Calculated properties

At the GGA-PBEsol level, CaSrZrSnO6 in P4/mmm shows an average volume per atom of 13.6 A^3/atom. According to r²SCAN, antiperovskite Sc3InB in #221 has an a-axis length of 4.688 Å, a ρ of 4.200 g cm⁻³, an average nearest-neighbour interatomic distance of 2.538 Å, a min. B–1NN distance of 2.344 Å and a distance from B to its farthest first-shell neighbor of 2.344 Å. In the lab, it shows a = 4.56 Å (diffraction). At the GGA-PBE level, PtRu2GaAl2 intermetallic in #65 (pressurized to 5 GPa) shows an average volume per atom of 13.6 A^3/atom. According to GGA-PBEsol, SnSi4C5 in #8 has a computed lowest direct bandgap of 1.287 eV. At the MACE-MPA-0 (machine-learned potential) level, manganese iron nitride (Mn2Fe2N) in #51 shows a K_0 of 155 GPa. At the r²SCAN level, Sc4O3S3 in #10 (pressurized to 12 GPa) shows a distance from O to its farthest first-shell neighbor of 2.256 Å and a relative volume variation of -9.604 %. According to PET-MAD-S 1.6 (machine-learned potential), Al4PAs3 in #160 ((0001)-plane biaxial strain: +3%, cell clamped out of plane) has an E_strain of 21.30 meV atom⁻¹ and a mean in-plane normal stress in the tension-positive convention of 4.748 GPa. According to r²SCAN, barium zirconium tin oxide (Ba2ZrSnO6) in #225 (+2.4% shear deformation between [001] and [110]) has a lowest zone-center optical phonon frequency (negative if imaginary) of 73.86 cm^-1, an average electronic part of the relative permittivity of 4.277 and a polarization-averaged long-wavelength refractive index of 2.068.